At the PET-OMat-S (machine-learned potential) level, a neutral aluminum vacancy defect (Vac_Al) (site 2 of 3) in Ni₆GaAl₅ (Cmmm) (relative to the pure elements, supercell of 36 atoms) shows a formation energy E_f of 2.32 eV.
According to DFT-r2SCAN, a neutral boron interstitial (Bᵢ) in MnFe₃N₄ (I-42m) (relative to the pure elements, supercell of 32 atoms) has a formation energy E_f of 1.24 eV.
According to WC, P substituting for S in Cd2OS (I-42d) (12.5% P) has a cell spin magnetic moment of 1.002 Bohr magnetons and a maximum site-projected spin moment of 0.459 Bohr magnetons.
According to DFT-PBEsol, In₃AlGaP₂As₃ (Pm) has an energy relative to the composition-weighted average of In₃Ga₂P₂As₃ and In₃Al₂P₂As₃ in their R3m forms of 1.005 meV/atom.
At the PET-OMat-S (machine-learned potential) level, phosphorus incorporated on the arsenic sublattice (P_As) (5-fold site) in La₂Pd₄GeAs₃ (C222) (on 1 of 9 sublattice sites) shows an energy of substitution of -0.23 eV.
At the DFT-r2SCAN level, a neutral nickel vacancy defect (Vac_Ni) (next to 4 Co, 2 Cu and 6 Ni) in Co₅Ni₃Cu₂ (Pm) (40 atoms per supercell) shows a DOS near E_F (about ±0.4 eV) of 0.893 states/eV per atom, a spin polarisation near the Fermi level of -69.90 % and a maximum site-projected spin moment of 2.020 Bohr magnetons.
At the GAM level, a neutral indium vacancy defect (Vac_In) (site 2 of 6) in In₆PAs₄Sb (P3m1) (36 atoms per supercell) (remark: doubtful: the moment doesn't fit the electron count, so bands are partly filled on this k-mesh) shows a cell spin magnetic moment of 1.668 Bohr magnetons and a maximum site-projected spin moment of 0.231 Bohr magnetons.
At the r²SCAN+SOC level, barium incorporated on the lanthanum sublattice (Ba_La) in LaAu₅ (P6/mmm) (on 1 of 6 sublattice sites) shows a DOS near E_F (about ±0.4 eV) of 0.476 states/eV per atom.
At the DFT-HSE06 level, the (110) surface of MgSc2Ir (P4/mmm) (17.6 Å film) (remark: doubtful) shows a DOS near E_F (about ±0.2 eV) of 0.450 states/eV per atom.
At the SevenNet-0 (machine-learned potential) level, Sc8Ru2ZnCu (I4/mmm) shows a maximum zone-centre vibrational frequency of the computational cell of 197.3 1/cm and an energy relative to the composition-weighted average of Sc₄RuZn and Sc₄RuCu in their P4/mmm forms of 4.638 meV/atom.
According to DFT-HSE06, cadmium incorporated on the gallium sublattice (Cd_Ga) in B1 GaN (on 1 of 27 sublattice sites) (remark: doubtful) has a cell spin magnetic moment of 0.250 Bohr magnetons and a maximum site-projected spin moment of 0.026 Bohr magnetons.
According to DFT-r2SCAN, copper incorporated on the nickel sublattice (Cu_Ni) (site 2 of 2) in Ni₃GeS₂Se₂ (C2) (on 1 of 12 sublattice sites) has an energy of substitution of -0.01 eV.
At the PBEsol+DMFT level, the (001) surface of Mn3P (Cmcm) (3.4 Å film) (remark: not the ground state) shows a calculated VBM–CBM gap of 0.00 eV. Experiment gives bulk Mn3P (I-4) a band gap of 0 eV (a metal, no gap).
According to DFT-r2SCAN, the Ca₆Sn₂O(111) surface (Fm-3m) (16.9 Å slab) has a mean NN distance of 2.636 Å, a vertical distance between the film's topmost and bottommost nuclei of 14.15 Å and a minimum atomic pair distance r_min of 2.398 Å.
At the MS-B86bl level, Mg₃ZnIn₂ (P4/mmm) shows a DOS near E_F (about ±0.4 eV) of 0.381 states/eV per atom.
At the PET-OMAD-S (machine-learned potential) level, Ba₄SeSTe₂ (Pmm2) shows a polycrystalline shear modulus in the Voigt-Reuss-Hill approximation of 18.96 GPa, a modulus of elasticity (Hill average) of 48.20 GPa, a maximum zone-centre vibrational frequency of the computational cell of 170.3 1/cm, an energy relative to the composition-weighted average of Ba₂SeTe and Ba₂STe in their Pmmn forms of 2.555 meV/atom, a ν_H of 0.271 and a speed of sound (longitudinal, polycrystalline) of 3.459 km/s.
According to DFT-r2SCAN, copper incorporated on the platinum sublattice (Cu_Pt) in IrPtGe (F-43m) (on 1 of 8 sublattice sites) has a DOS near E_F (about ±0.4 eV) of 0.318 states/eV per atom.
At the DFT-r2SCAN level, a neutral Ni vacancy in TiNiC (P-62m) (27-atom cell, from the pure elements) shows a formation energy E_f of 0.68 eV.
At the r²SCAN+SOC level, zirconium incorporated on the hafnium sublattice (Zr_Hf) in ScHfTe₄ (P2/m) (on 1 of 4 sublattice sites) (remark: doubtful: it includes the strain energy of another functional's geometry) shows an energy of substitution of -0.18 eV.
According to DFT-HSE06, the BaFe₂Se₄(100) surface (I4/m) (3.8 Å slab) has a net spin moment of 0.86 μB per atom.
At the rev-vdW-DF2 level, the RhAl₃S₆(11-20) surface (R-3) (6.0 Å slab) shows an IP of 5.83 eV.
According to DFT-HSE06, the YSiO(11-20) surface (R-3m) (5.6 Å slab) has a conduction band minimum below the vacuum level of 3.36 eV.
According to DFT-r2SCAN, palladium incorporated on the copper sublattice (Pd_Cu) in AgCu₂PS₄ (Pmn2₁) (12.5% Pd doping) (remark: doubtful: the cells may differ in a second way, such as a distortion that only some of them made, so their differences needn't come from the stated change) has a mean dopant–neighbour distance over the 4 closest atoms of 2.395 Å.
According to Stillinger-Weber (force field), the CdHg₂Se₂Te(110) surface (Cmc2₁) (19.8 Å slab) has a surface energy σ of 0.57 J/m2.